Crystal, Space group, System, expt., Method, Remark, Result
TiPdGe, Pnma, +1% uniaxial strain along [001], -, MACE-MPA-0 (machine-learned potential), -, E_strained − E_unstrained 0.829 meV/atom; uniaxial stress (tension positive) 1.665 GPa
TiW₂NbCo₈, P3m1, -, -, MACE-MPA-0 (machine-learned potential), without LO-TO splitting, top zone-centre optical mode 332 cm⁻¹
Ag3Pd3Sn2, R3m, -, -, DFT-r2SCAN, -, a-axis lattice constant 4.598 Å; c-axis lattice parameter 22.60 Å; ρ_calc 10.60 g/cc; ⟨dNN⟩ 2.781 Å; minimum first-shell coordination distance d_min of Sn 2.761 Å; largest Sn–ligand distance in the first coordination shell 3.330 Å
Pd4CuAgSn2, P4/nmm, at 8 GPa, -, WC, -, density of states N(E) averaged over approximately EF ± 0.4 eV 0.382 states/eV per atom
C₄H₉PO₄S, Pc, "+3% uniaxial deformation along [001], cell otherwise fixed", -, HSE06+D3(BJ), doubtful, effective mass of electrons 3.12 m_e
6H-ZnS, P6₃mc, -, "ZnS (4-layer polytype, P63mc): volume = 19.81 Å³/atom (diffraction)", DFT-PBEsol, -, V/N 19.2 Å³/atom
Ti₄Ni₂Si₃Ge, Amm2, same cell size and shape as Ti₄Pd₂Si₃Ge, -, HSEsol, -, density of states N(E) averaged over approximately EF ± 0.2 eV 0.322 states/eV per atom
ZrTaAl, P6₃/mmc, -, -, DFT-r2SCAN, -, incompressibility 144 GPa
Nb₃Se₂Te₄, P6̄m2, -, -, vdW-DF3-opt2, -, density of states N(E) averaged over approximately EF ± 0.2 eV 1.103 states/eV per atom
WAs2, C2/m, +2.4% biaxial strain in the (100) plane, "WAs2 (C2/m): a = 9.085, b = 3.318, c = 7.69 Å (powder, X-ray diffraction, on the paper's own axes)", DFT-r2SCAN, -, a-axis lattice constant 9.042 Å; lattice parameter b 3.431 Å; c-axis lattice parameter 7.899 Å; ρ_calc 10.50 g/cc; ⟨dNN⟩ 2.549 Å; minimum first-shell coordination distance d_min of As 2.428 Å
UCo₅Si₃, P4/mmm, +2.25% isotropic strain within the (001) plane, -, HISS, -, net magnetic moment μ 0.99 μ_B/atom
SrAgO₂, P4/mmm, -, -, DFT-PBEsol, -, lowest zone-center optical phonon frequency (negative if imaginary) 94.18 cm⁻¹
Cd8GaSi, P1, -, -, DFT-HSE06, doubtful, density of states N(E) averaged over approximately EF ± 0.2 eV 0.268 states/eV per atom
InNbO₄, P2/c, -, -, DFT-PBEsol, -, mh* (harmonic average over directions) 1.943 m_e; median optical transition energy 6.572 eV
Ni₂Al₃, I4/mmm, -, -, DFT-HSE06, -, density of states N(E) averaged over approximately EF ± 0.2 eV 0.186 states/eV per atom
V₄Pt, Fmmm, external pressure of 12 GPa, -, r2SCAN+rVV10, -, density of states N(E) averaged over approximately EF ± 0.2 eV 1.028 states/eV per atom
Ag2HgSnS2Se2, Amm2, -, -, TM, "doubtful: the cells may differ in a second way, such as a distortion that only some of them made, so their differences needn't come from the stated change", energy relative to the ordered Fmm2 structure -2.863 meV/atom
Cu₃BiS₄, P4̄3m, -, -, DFT-PBEsol, -, density of states N(E) averaged over approximately EF ± 0.2 eV 0.586 states/eV per atom
Ba₅AgZn₄, P4/mmm, -, -, GAM, -, V/N 37.9 Å³/atom
YCoF₆, R3̄, -, -, DFT-PBEsol, -, net magnetic moment μ 0.50 μ_B/atom
La2CuN3, Immm, -, -, DFT-HSE06, -, maximum atom-resolved spin moment 0.118 μB
Pb₂SnTiO₆, R3m, -, -, DFT-r2SCAN, doubtful, ⟨dNN⟩ 2.079 Å; shortest interatomic distance involving Pb 2.476 Å
NaSrHgBi, F4̄3m, -4.5% isotropic strain within the (001) plane, -, HSE03, -, effective mass of electrons 0.24 m_e
In3Se4, R-3m, at 2 GPa, "In3Se4 (layered rhombohedral, R-3m) at ambient pressure: a = 3.964, c = 39.59 Å", r2SCAN+D3(BJ), -, a-axis lattice constant 3.960 Å; c-axis lattice parameter 37.25 Å; ρ_calc 6.501 g/cc; ⟨dNN⟩ 2.706 Å; minimum first-shell coordination distance d_min of In 2.632 Å; largest In–ligand distance in the first coordination shell 2.805 Å
Si, C2/m, +3.6% isotropic strain within the (010) plane, "unstrained Si (phase not stated): band gap = 1.12 eV (indirect, intrinsic)", rMS-RPBEl, -, calculated energy band gap 1.00 eV
SrBi2SnO6, R3, -0.8% biaxial strain in the (10-10) plane, -, DFT-HSE06, -, calculated smallest valence-to-conduction band gap at the same k-point 4.483 eV; E_strained − E_unstrained -14.19 meV/atom; direction-averaged in-plane stress σip (positive for tension) 1.203 GPa
orthorhombic Cu₃Ge, -, -, -, mBEEF, -, heat of formation -0.05 eV atom⁻¹
Hf₃Fe₂Ni, P4/mmm, -, -, DFT (LDA), -, density of states N(E) averaged over approximately EF ± 0.4 eV 0.838 states/eV per atom
Sr₂Cu₃O₅, Cmmm, under uniaxial strain of -1.6% in the [100] direction, -, DFT-HSE06, -, density of states N(E) averaged over approximately EF ± 0.2 eV 0.183 states/eV per atom; E_strained − E_unstrained -0.438 meV/atom; uniaxial stress (tension positive) 1.012 GPa
Rb2AgTlF6, C2/m, -2% uniaxial strain along [100], -, PET-OMAD-S (machine-learned potential), -, V/N 17.9 Å³/atom
La₆UO₁₂, R3̄, +1.5% isotropic strain within the (0001) plane, -, HISS, -, calculated smallest valence-to-conduction band gap at the same k-point 4.575 eV; mh* (harmonic average over directions) 3.209 m_e
Ru₂Co₄PtGeSi₄, I4mm, -, -, DFT-PBEsol, -, net magnetic moment μ 0.14 μ_B/atom